Experimentally, unstrained InAs (F-43m) has a volume of 27.79 Å³/atom (diffraction). According to GFN1-xTB (tight binding), cubic indium monoarsenide (F-43m, no. 216) (biaxially strained by +1% in the (001) plane) has a volume of 28.3 Å³/atom. At the optB88-vdW level, TiNbAl2 (Fm-3m, no. 225) shows a density of states within about 0.2 eV of the Fermi level of 1.036 states/eV per atom and a mean Fermi velocity of 3.227 10⁵ m/s. According to DFT-PBE, NbTiMo2 (Fm-3m, no. 225) (remark: doubtful: it includes the strain energy of another functional's geometry) has an energy of formation of -0.08 eV/atom. According to DFT-r2SCAN, beta1-NiZn (+1% strain along [110], no Poisson relaxation) has a density of states within about 0.2 eV of the Fermi level of 0.291 states/eV per atom.